First-principles data

formula & symmetry & case & method & remark & result & measured \\
\hline
Co$_{4}$Fe$_{3}$ & #166 & - & TM & - & mean density of states in a window of roughly ±0.4 eV centred on E$_{F}$ 0.637 states/eV per atom; spin polarisation near the Fermi level -49.17 %; max. atomic spin moment m$_{s}$ 2.753 μB & - \\
Ca6MgGa & C2/m & Li substituting for Ga, 1 in 4 & GGA-PBEsol & - & mean density of states in a window of roughly ±0.4 eV centred on E$_{F}$ 0.946 states/eV per atom & - \\
Ge$_{2}$SnZr$_{5}$ & #69 & antimony on the germanium site (Sb$_{\mathrm{Ge}}$), 1 in 8 & r2SCAN+SOC & - & mean density of states in a window of roughly ±0.4 eV centred on E$_{F}$ 0.879 states/eV per atom & - \\
C$_{5}$HfZr$_{4}$ & #12 & tantalum on the zirconium site (Ta$_{\mathrm{Zr}}$) (site 1 of 2), 1 in 12 & GGA-PBEsol & - & mean density of states in a window of roughly ±0.4 eV centred on E$_{F}$ 0.166 states/eV per atom & - \\
Au$_{14}$MgMn & #123 & - & GGA-PBEsol & - & mean density of states in a window of roughly ±0.4 eV centred on E$_{F}$ 0.349 states/eV per atom; spin polarisation near the Fermi level -16.76 %; max. atomic spin moment m$_{s}$ 4.194 μB & - \\
HfPd9Zn2 & P4/mmm & In substituting for Zn, 1 in 4 & BEEF-vdW & - & mean density of states in a window of roughly ±0.4 eV centred on E$_{F}$ 0.777 states/eV per atom & - \\
PtRu & #12 & - & r²SCAN & - & mean density of states in a window of roughly ±0.4 eV centred on E$_{F}$ 0.968 states/eV per atom & - \\
PPt$_{3}$Sr$_{4}$ & #25 & - & GGA-PBEsol & - & mean density of states in a window of roughly ±0.4 eV centred on E$_{F}$ 0.350 states/eV per atom & - \\
CoPtSe$_{4}$ & - & isolated sheet & DFT-LDA & - & mean density of states in a window of roughly ±0.4 eV centred on E$_{F}$ 0.838 states/eV per atom & - \\
HfTaTi2Se8 & C2/m & - & DFT-LDA & - & mean density of states in a window of roughly ±0.4 eV centred on E$_{F}$ 0.458 states/eV per atom & - \\
BaPdSn$_{3}$ & #107 & - & r²SCAN & - & mean density of states in a window of roughly ±0.4 eV centred on E$_{F}$ 0.335 states/eV per atom & - \\
Ti2TaMoS8 & Imm2 & - & optPBE-vdW & doubtful: the average over energy may be far from the value at the Fermi level itself, and can even change the other way & mean density of states in a window of roughly ±0.4 eV centred on E$_{F}$ 0.444 states/eV per atom & - \\
HfMoRhZr & #216 & neutral zirconium vacancy (V$_{\mathrm{Zr}}$), 32-atom cell & HSE & - & mean density of states in a window of roughly ±0.4 eV centred on E$_{F}$ 0.594 states/eV per atom & - \\
Au$_{3}$BiIn$_{3}$Sb$_{2}$ & #156 & - & HISS & doubtful & mean density of states in a window of roughly ±0.4 eV centred on E$_{F}$ 0.355 states/eV per atom & - \\
PdSe$_{2}$ & #205 & hafnium on the palladium site (Hf$_{\mathrm{Pd}}$), 1 in 8 & r²SCAN & - & mean density of states in a window of roughly ±0.4 eV centred on E$_{F}$ 0.599 states/eV per atom & - \\
Hf$_{3}$Ni$_{2}$Si$_{4}$ & #12 & arsenic on the silicon site (As$_{\mathrm{Si}}$) (3-fold site), 1 in 12 & r²SCAN & - & mean density of states in a window of roughly ±0.4 eV centred on E$_{F}$ 0.363 states/eV per atom & - \\
Ti4MoCu3 & P4/mmm & neutral Cu vacancy (next to 6 Cu and 8 Ti), 32-atom cell & r²SCAN & - & mean density of states in a window of roughly ±0.4 eV centred on E$_{F}$ 0.876 states/eV per atom; spin polarisation near the Fermi level 6.42 %; max. atomic spin moment m$_{s}$ 0.866 μB & - \\
CoNi & #187 & - & GGA-PBEsol & - & mean density of states in a window of roughly ±0.4 eV centred on E$_{F}$ 1.072 states/eV per atom; spin polarisation near the Fermi level -70.53 %; max. atomic spin moment m$_{s}$ 1.765 μB & CoNi (alloy, Fm-3m): ordered moment = 1.8 μB (for Co, neutron diffuse scattering) \\
BaIn$_{3}$Zn & #107 & neutral interstitial boron atom (B$_{\mathrm{i}}$), 25-atom cell & DFT-LDA & - & mean density of states in a window of roughly ±0.4 eV centred on E$_{F}$ 0.334 states/eV per atom & - \\
Cu$_{2}$MoTi$_{5}$ & #139 & neutral copper vacancy (V$_{\mathrm{Cu}}$), 32-atom cell & GGA-PBEsol & - & mean density of states in a window of roughly ±0.4 eV centred on E$_{F}$ 1.319 states/eV per atom & - \\
MAX-phase GaNTi$_{2}$ & - & - & GGA-PBEsol & - & mean density of states in a window of roughly ±0.4 eV centred on E$_{F}$ 0.426 states/eV per atom & - \\
δ-Al$_{3}$Ni$_{2}$ & - & molybdenum on the aluminum site (Mo$_{\mathrm{Al}}$) (6-fold site), 1 in 18 & r2SCAN+rVV10 & - & mean density of states in a window of roughly ±0.4 eV centred on E$_{F}$ 0.343 states/eV per atom & - \\
BaBiF$_{2}$Sr & #107 & neutral fluorine self-interstitial (F$_{\mathrm{i}}$), 25-atom cell & BEEF-vdW & doubtful: the average over energy may be far from the value at the Fermi level itself, and can even change the other way & mean density of states in a window of roughly ±0.4 eV centred on E$_{F}$ 0.085 states/eV per atom & - \\
La$_{16}$SSb$_{4}$Se$_{11}$ & #42 & - & DFT-LDA & - & mean density of states in a window of roughly ±0.4 eV centred on E$_{F}$ 0.501 states/eV per atom & - \\
InPt$_{2}$Sc$_{2}$ & #127 & - & r²SCAN & - & mean density of states in a window of roughly ±0.4 eV centred on E$_{F}$ 0.597 states/eV per atom & - \\
MgLaCu2Si2 & C2/m & neutral Mg-on-Si antisite, 24-atom cell & r2SCAN+rVV10+SOC & - & mean density of states in a window of roughly ±0.4 eV centred on E$_{F}$ 0.318 states/eV per atom & - \\
AuPd$_{5}$Sr$_{8}$ & #82 & barium on the strontium site (Ba$_{\mathrm{Sr}}$) (next to 1 Au and 2 Pd), 1 in 16 & GAM & - & mean density of states in a window of roughly ±0.4 eV centred on E$_{F}$ 0.506 states/eV per atom & - \\
Co4InSe8 & F-43m & Ge substituting for In, 1 in 4 & HSE & - & mean density of states in a window of roughly ±0.4 eV centred on E$_{F}$ 0.261 states/eV per atom & - \\
L12 In$_{3}$U & - & - & HSE & - & mean density of states in a window of roughly ±0.4 eV centred on E$_{F}$ 0.333 states/eV per atom; max. atomic spin moment m$_{s}$ 2.573 μB & ordered moment = 1 μB (AuCu3 type, for U, neutron diffraction or Mössbauer) \\
AlNb$_{2}$Sb$_{3}$ & #115 & neutral aluminum antisite on the antimony site (Al$_{\mathrm{Sb}}$) (8-fold site), 24-atom cell & r²SCAN & - & mean density of states in a window of roughly ±0.4 eV centred on E$_{F}$ 0.333 states/eV per atom & - \\
Ir2PdZn4 & I4/mmm & neutral Ir vacancy, 28-atom cell & GGA-PBEsol & - & mean density of states in a window of roughly ±0.4 eV centred on E$_{F}$ 0.307 states/eV per atom & - \\
Pt$_{5}$Ta$_{4}$ & #139 & - & DFT-LDA & - & mean density of states in a window of roughly ±0.4 eV centred on E$_{F}$ 0.888 states/eV per atom & - \\